Calculated properties

HISS run on PbMn2Br6 (space group C2/m, monoclinic), two-dimensional crystal, layer count 2 finished: calculated band gap = 4.21 eV
HSEsol run on ordered Cd0.8Zn0.2S (space group Imm2, orthorhombic), (100) surface, t_film = 8.1 Å finished: calculated band gap = 2.70 eV
hybrid DFT (HSE06) run on TiNb4 (space group C2/m, monoclinic), (100) surface, t_film = 13.4 Å finished: calculated band gap = 0.00 eV
hybrid DFT (HSE06) run on RhNi2Te6 (space group P-31m, trigonal), (10-10) surface, t_film = 5.8 Å finished: calculated band gap = 0.00 eV
HISS run on AuSnAs (space group C2, monoclinic), (100) surface, t_film = 13.3 Å finished: calculated band gap = 0.00 eV
WC run on Pb3SnSe3Te (space group P4mm, tetragonal), (110) surface, t_film = 9.4 Å finished: calculated band gap = 0.35 eV
DFT-PBEsol run on Hf2Co3Ge (space group P6_3/mmc, hexagonal) finished: calculated band gap = 0.00 eV
DFT (r2SCAN) run on LiSnBr3 (space group P2_1/m, monoclinic) finished: calculated band gap = 2.82 eV
HSE06+D3(BJ) run on Sc4C2F3 (space group P-3m1, trigonal), two-dimensional crystal, layer count 2 finished: calculated band gap = 0.00 eV
DFT (r2SCAN) run on CaCuO2 (space group Cmmm, orthorhombic) finished: calculated band gap = 0.00 eV [measured: CaCuO2 (P4/mmm): band gap = 1.5 eV]
DFT-PBEsol run on Sr2SnSb2 (space group P4/mbm), (100) surface, 8.2 Å film finished: calculated band gap = 0.00 eV
SOGGA run on Ti2CSb (space group P63/mmc), (11-20) surface, 8.0 Å film finished: calculated band gap = 0.00 eV
hybrid DFT (HSE06) run on MgYNi2Si2 (space group P-3m1, trigonal), (11-20) surface, t_film = 8.1 Å finished: calculated band gap = 0.00 eV
HISS+SOC run on BaSr2Mg (space group P4mm) finished: calculated band gap = 0.00 eV
hybrid DFT (HSE06) run on K2SCl4Br2 (space group I4/m, tetragonal) finished: calculated band gap = 2.59 eV
sX-LDA run on LiTlSe2 (space group I-42d, tetragonal) finished: calculated band gap = 1.38 eV
hybrid DFT (HSE06) run on LaMn3Ge2 (space group P63/mmc) finished: calculated band gap = 0.00 eV
HISS+SOC run on ordered Sn0.8Ge0.2SSe (space group Cm, monoclinic) finished: calculated band gap = 1.50 eV
hybrid DFT (HSE06) run on half-Heusler TiCoAs (space group F-43m) finished: calculated band gap = 1.81 eV
DFT-PBEsol run on CoPd (space group P-3m1, trigonal) finished: calculated band gap = 0.00 eV [measured: Pd0.5Co0.5 (alloy): band gap = 0 eV (metallic, no gap)]
hybrid DFT (HSE06) run on InTeS2 (space group R-3m, rhombohedral), (10-10) surface, t_film = 5.4 Å finished: calculated band gap = 0.00 eV
r²SCAN+D3(BJ)-ATM run on Ag2ClF2 (space group Fddd), (001) surface, 7.1 Å film finished: calculated band gap = 0.00 eV
rVV10 run on PtSe2 (space group R-3m, rhombohedral), two-dimensional crystal, layer count 3 finished: calculated band gap = 0.21 eV [measured: PtSe2 (1T bilayer, P-3m1): band gap = 0.62 eV (few layers, film, 2 layers, scanning tunneling spectroscopy)]
optB88-vdW run on WAlN2 (space group P3m1, trigonal), (11-20) surface, t_film = 4.5 Å finished: calculated band gap = 0.22 eV
hybrid DFT (HSE06) run on Ca2IrZn6 (space group P-3m1) finished: calculated band gap = 0.00 eV
hybrid DFT (HSE06) run on Mg3Y3CuZn2 (space group P-62m) finished: calculated band gap = 0.00 eV
hybrid DFT (HSE06) run on TaAlB (space group Cmcm, orthorhombic), (100) surface, t_film = 9.9 Å finished: calculated band gap = 0.00 eV
HISS run on BaVF6 (space group R-3m, rhombohedral), (11-20) surface, t_film = 11.1 Å finished: calculated band gap = 4.30 eV
HSE12 run on MgSnF6 (space group R-3, rhombohedral) finished: calculated band gap = 8.39 eV
HISS run on Sr2SnS3 (space group C2/c, monoclinic), (001) surface, t_film = 11.9 Å finished: calculated band gap = 2.70 eV
hybrid DFT (HSE06) run on TiTaMoAl (space group P4mm, tetragonal), (110) surface, t_film = 9.2 Å finished: calculated band gap = 0.00 eV
hybrid DFT (HSE06) run on ZrPtGa2 (space group Pnma, orthorhombic), (001) surface, t_film = 19.7 Å finished: calculated band gap = 0.00 eV